Calculated properties

| Formula | Space group | Case | Functional | Remark | Result | lab value |
|---|---|---|---|---|---|---|
| Rb4HgP2 | R-3m | - | MACE-MPA-0 (machine-learned potential) | - | lowest optical phonon frequency at Γ (imaginary shown as negative) 39.42 cm⁻¹ | - |
| InAl3As2SbP | Pm | - | LDA | - | volume per atom 24.4 Å³/atom | - |
| Sb2OSeS | P1 | - | HSE06 | - | formation energy from the elements -0.59 eV atom⁻¹ | - |
| ZnN6 | C2 | - | r²SCAN | - | volume per atom 14.1 Å³/atom | - |
| Te4As3PI4 | P3m1 | +0.8% uniaxial strain along [1-100] | r2SCAN+D3(BJ) | without LO-TO splitting | highest optical phonon frequency at Γ 257 cm⁻¹ | - |
| AgCN | P6mm | - | r2SCAN+D3(BJ) | doubtful: it relaxed to a cell whose proportions differ from the given one's by over 8%; without LO-TO splitting | highest optical phonon frequency at Γ 2276 cm⁻¹ | AgCN (R3m): highest zone-centre phonon 2164 cm⁻¹ (powder, infrared spectroscopy) |
| TaSi3C4 | P3m1 | - | r²SCAN | - | volume per atom 11.3 Å³/atom | - |
| Y2TiNiCu2Al3 | Amm2 | - | HSE06 | - | formation energy from the elements -0.45 eV atom⁻¹ | - |
| MAX-phase Nb2GeC | - | - | LDA | - | volume per atom 13.7 Å³/atom | - |
| ordered Sn0.25Si0.125Ge0.625 | Cm | (001)-plane biaxial strain: +2% | HSE06 | - | ΔE vs. the undeformed cell 9.266 meV per atom; mean in-plane stress (negative in compression) 2.933 GPa | - |
| Sn2GePb5 | Cmm2 | (001)-plane biaxial strain: +2% | PBEsol | - | volume per atom 37.6 Å³/atom | - |
| W2C | I4/mcm | - | HSE12s | without LO-TO splitting | highest optical phonon frequency at Γ 672 cm⁻¹ | - |
| Mg6IrRh2Cu3 | C2/m | under 12 GPa | r²SCAN | - | cell length a 8.494 Å; cell parameter along the b axis 6.005 Å; unit cell dimension c 6.632 Å; mass density 7.510 g/cm^3; average distance from each atom to its closest neighbor 2.593 Å; shortest Mg nearest-neighbour distance 2.590 Å | - |
| LaIn2BiTe2S2 | P2/m | - | r²SCAN | - | avg. distance from Te to its 6 NNs 3.202 Å; avg. distance from S to its 6 NNs 3.228 Å | - |
| Li5VO5 | C2/m | - | PBEsol | - | Debye temperature ΘD from the average sound velocity 796.1 K | - |
| RbSnInBr5Cl | P1 | - | HSE06 | doubtful: the cell and its end members may not have kept one structure | mixing energy relative to RbSnInCl6 and RbSnInBr6 in the P312 structure -1.369 meV per atom | - |